Task: estimate the GGA-PBEsol result for FrRbNaSb (P-3m1).
Answer: volume 43.4 Å³ per atom

Task: estimate the HSE result for Ba2BiBr (R-3m) (-3% biaxial strain in the (0001) plane).
Answer: volume 42.6 Å³ per atom

Q: What does GGA-PBEsol give for CdZn3SnO6 (R3m)?
A: The volume is 12.6 Å³ per atom.

Task: estimate the GGA-PBEsol result for AlB5N6 (P3m1, No. 156) (at a pressure of 3 GPa).
Answer: volume 6.6 Å³ per atom

Task: estimate the r²SCAN result for AgLaS (P4/nmm, No. 129).
Answer: volume 27.7 Å³ per atom

When unstrained AlN (P63mc) is measured, the volume is 10.43 Å³/atom (diffraction).
Task: estimate the SCAN+rVV10 result for AlN (Fm-3m) (-2% uniaxial strain along [110]).
Answer: volume 8.0 Å³ per atom

Task: estimate the r2SCAN+rVV10 result for HfRuCl6 (P-31m).
Answer: volume 24.0 Å³ per atom

Task: estimate the r²SCAN result for La4GeAsTe2 (P2/m, No. 10) (-0.5% biaxial strain parallel to (010)).
Answer: volume 32.2 Å³ per atom